Calculated properties

Ga5H9 in I4mm, at 2 GPa by HSEsol => calculated minimum vertical band gap 2.937 eV, median of the optical transition energies 5.753 eV
Zn₃AsCl₃ in #6 by DD-RSH-CAM => calculated minimum vertical band gap 2.980 eV
wurtzite-derived BeSiN₂, +0.75% biaxial strain in the (001) plane by HSEsol => calculated minimum vertical band gap 6.570 eV
C₁₆H₁₀ZnN₄O₂ in #2, at 6 GPa by PBE0 => calculated minimum vertical band gap 3.841 eV
MgGa2SnN4 in Pmm2, -3.6% uniaxial strain along [010] by DD-RSH-CAM => calculated minimum vertical band gap 1.967 eV
ICl3 in P-1, at 1.5 GPa by HSE06+D3 => calculated minimum vertical band gap 2.775 eV, mh* (harmonic average over directions) 1.904 m₀
In2O3 in Cmc21, -3% biaxial strain in the (001) plane by r2SCAN+rVV10 => calculated minimum vertical band gap 1.668 eV; vs experiment: unstrained In2O3 (Ia-3): optical gap 3.7 eV (roughly, the onset of strong absorption, above a weak onset, at an unstated temperature)
cesium silver cadmium telluride (CsAgCdTe₂) in #119 by WC => calculated minimum vertical band gap 0.846 eV
RaAg₂SiS₄ in #23 by HSE06 => calculated minimum vertical band gap 2.582 eV, mh* (harmonic average over directions) 0.472 m₀
ZnAl₄As₄S in #160 by r2SCAN => calculated minimum vertical band gap 1.910 eV
Au₂SO₃ in #14 by HSE06 => calculated minimum vertical band gap 2.602 eV
Zn2AlNS2 in Cmc21 by RS-DDH => calculated minimum vertical band gap 3.851 eV
SnGe₂Te₃ in #11 by HSE06 => calculated minimum vertical band gap 0.186 eV
zinc niobium vanadium oxide (ZnNbVO₆) in #8, +2% uniaxial strain along [100] by rSCAN => calculated minimum vertical band gap 2.822 eV
thallium strontium zinc sulfide (Tl₂SrZn₂S₄) in #12 by RS-DDH => calculated minimum vertical band gap 2.804 eV
SnO2 in Fd-3m by GLLB-SC => calculated minimum vertical band gap 4.515 eV; vs experiment: SnO2 (rutile, P42/mnm): band gap 3.5 eV